Task: estimate the TPSS result for hexagonal NaZnCO3F (space group P-6m2).
Answer: theoretical band gap 2.50 eV

Task: estimate the PBEsol result for orthorhombic ordered Ta0.5Nb0.5MoAl6 (space group Pmmm) (under biaxial strain of +3% in the (001) plane, other dimensions fixed).
Answer: theoretical band gap 0.00 eV

Task: estimate the PBEsol result for monoclinic Ti3SiO8 (space group P2/m) ((001) biaxial strain, ε = -2.4%).
Answer: theoretical band gap 1.60 eV

Experimentally, unstrained Ta2O5 (phase not stated) has a band gap of 4.2 eV (300 K).
Q: What does PBE give for orthorhombic Ta2O5 (space group Pmmn) ((010) biaxial strain, ε = -0.5%)?
A: The theoretical band gap is 2.26 eV.

Q: What does PBEsol give for rhombohedral Al8C3N4 (space group R-3m) (external pressure of 2.5 GPa)?
A: The theoretical band gap is 0.00 eV.

Task: estimate the PBE result for α-NaAlO2 (under uniaxial strain of +1% in the [1-100] direction).
Answer: theoretical band gap 4.66 eV

Q: What does PBEsol give for hexagonal PtVSi (space group P6_3/mmc) ((0001) biaxial strain, ε = -0.75%)?
A: The theoretical band gap is 0.00 eV.

Q: What does HSE06@PBE give for Si5GeN8 (space group Pm) (+3% uniaxial strain along [100], other dimensions held)?
A: The theoretical band gap is 5.25 eV.

Experimentally, KCl (Fm-3m) at ambient pressure has a band gap of 8.7 eV (single crystal, direct).
Q: What does HSE06@PBE give for KCl (external pressure of 3 GPa)?
A: The theoretical band gap is 6.99 eV.

Task: estimate the optB88-vdW result for tetragonal Sr3ZrHf2O9 (space group P4/mmm).
Answer: theoretical band gap 3.48 eV

Q: What does r2SCAN give for rhombohedral Zr4GeO10 (space group R-3m)?
A: The theoretical band gap is 2.80 eV.

When SnSSe (alloy, P-3m1) is measured, the band gap is 1.59 eV (nanostructure, diffuse reflectance).
Task: estimate the LDA result for 1T-SnSSe.
Answer: theoretical band gap 0.59 eV

Task: estimate the PBE result for tetragonal Ga3Ge2 (space group P4/mbm) (constrained to the Al3Ge2 lattice).
Answer: theoretical band gap 0.00 eV

Experiment gives Mo0.5Ru0.5 (alloy) a band gap of 0 eV (a metal, no gap).
Q: What does PBE give for orthorhombic RuMo (space group Cmmm) (remark: doubtful: it relaxed to a cell whose proportions differ from the given one's by over 8%)?
A: The theoretical band gap is 0.00 eV.

When unstrained TaRuSi (Ima2) is measured, the band gap is 0 eV (a metal, no gap).
Q: What does LAK give for orthorhombic TaRuSi (space group Ima2) ((001) biaxial strain, ε = -1%)?
A: The theoretical band gap is 0.00 eV.

Measurements on Mg0.5Zn0.5O (alloy, P63mc) find a band gap of 4.5 eV (film).
Q: What does GW (G0W0@PBE) give for tetragonal ordered Mg0.5Zn0.5O (space group P-4m2) ((100) biaxial strain, ε = +2.4%)?
A: The theoretical band gap is 3.32 eV.

Q: What does PBEsol give for trigonal ThSn2O6 (space group P-31m)?
A: The theoretical band gap is 3.22 eV.

Q: What does r2SCAN give for half-Heusler ZrCoBi?
A: The theoretical band gap is 1.13 eV.

Experimentally, BN (hexagonal, P63/mmc) at ambient pressure has a band gap of 6.5 eV (approximate value).
Q: What does GW (G0W0@PBE) give for hexagonal BN (external pressure of 1.5 GPa)?
A: The theoretical band gap is 4.85 eV.

As measured, YScO3 (amorphous) has a band gap of 6.0 eV (film).
Task: estimate the GW (G0W0@PBE) result for YScO3 (space group P3m1) (at 4.5 GPa).
Answer: theoretical band gap 5.66 eV

Task: estimate the PBEsol result for SnSiO4 (space group I-4m2).
Answer: theoretical band gap 2.08 eV

In the lab, BaZr0.5Ti0.5O3 (alloy, Pm-3m) shows a band gap of 3.3 eV (diffuse reflectance).
Task: estimate the GW (G0W0@PBE) result for cubic ordered BaZr0.5Ti0.5O3 (space group Fm-3m).
Answer: theoretical band gap 3.72 eV

Q: What does LDA+U give for hexagonal ordered VW0.5Mo0.5Te4 (space group P-6m2)?
A: The theoretical band gap is 0.00 eV.

Experiment gives TiO2 (I41/amd) a band gap of 3.28 eV (anatase, commercial powder, 9 m2/g).
Task: estimate the GFN1-xTB (tight binding) result for anatase TiO2.
Answer: theoretical band gap 1.72 eV